Calculated properties

NbHfC₂ (space group P4/mmm) / PET-OMat-S (machine-learned potential) / modulus of rigidity (Hill average): 178.0 GPa / Hill Young's modulus E_H: 434.2 GPa / elastic stiffness coefficient c11: 488.5 GPa / elastic stiffness coefficient c12: 169.7 GPa / elastic stiffness coefficient c13: 112.0 GPa / elastic stiffness coefficient c33: 555.4 GPa
silicon / GFN1-xTB (tight binding) / modulus of rigidity (Hill average): 47.07 GPa / Hill Young's modulus E_H: 119.0 GPa / energy per atom referenced to the C2/m structure: -86.29 meV/atom / isotropic Poisson ratio (VRH): 0.264 / empirically estimated Vickers hardness: 7.108 GPa; vs measured: shear modulus = 66.5 GPa, Young's modulus = 160 GPa (diamond), Poisson's ratio = 0.22 (diamond, single crystal), Knoop hardness = 1150 kgf/mm² (cubic, 298 K)
TiBi₂LaO₆ (space group R3) / PET-OMat-S (machine-learned potential) / modulus of rigidity (Hill average): 25.56 GPa / Hill Young's modulus E_H: 69.92 GPa / elastic stiffness coefficient c11: 149.4 GPa / elastic stiffness coefficient c12: 93.44 GPa / elastic stiffness coefficient c13: 65.23 GPa / elastic stiffness coefficient c33: 91.34 GPa
Cd₄SeTe₃ (space group Pmm2) / PET-OMAD-S+D3(BJ) (machine-learned potential) / modulus of rigidity (Hill average): 12.80 GPa / Hill Young's modulus E_H: 35.26 GPa / isotropic Poisson ratio (VRH): 0.377 / aggregate compressional wave velocity V_P: 3.280 km s⁻¹ / aggregate shear-wave velocity V_S: 1.459 km s⁻¹ / elastic Debye temperature θ_D: 155.3 K
GaIn₃Sb₄ (space group P4̄3m) / PBE / modulus of rigidity (Hill average): 20.78 GPa / Hill Young's modulus E_H: 52.79 GPa / elastic stiffness coefficient c11: 57.30 GPa / elastic stiffness coefficient c12: 28.73 GPa / elastic stiffness coefficient c44: 26.72 GPa / isotropic Poisson ratio (VRH): 0.270
Al₄Sc₃YN₈ (space group R3̄m) / PET-MAD-S 1.6+D3(BJ) (machine-learned potential) / modulus of rigidity (Hill average): 161.9 GPa / Hill Young's modulus E_H: 388.0 GPa / elastic stiffness coefficient c11: 445.9 GPa / elastic stiffness coefficient c12: 113.3 GPa / elastic stiffness coefficient c13: 78.25 GPa / elastic stiffness coefficient c33: 496.7 GPa
MoNb₃Si₈ (space group P2/m) / PET-OMAD-S (machine-learned potential) / modulus of rigidity (Hill average): 113.7 GPa / Hill Young's modulus E_H: 278.0 GPa
NaLaSn2O6 (space group P4/mmm) / PBEsol / modulus of rigidity (Hill average): 79.71 GPa / Hill Young's modulus E_H: 205.0 GPa / elastic stiffness coefficient c11: 301.7 GPa / elastic stiffness coefficient c12: 74.72 GPa / elastic stiffness coefficient c13: 97.63 GPa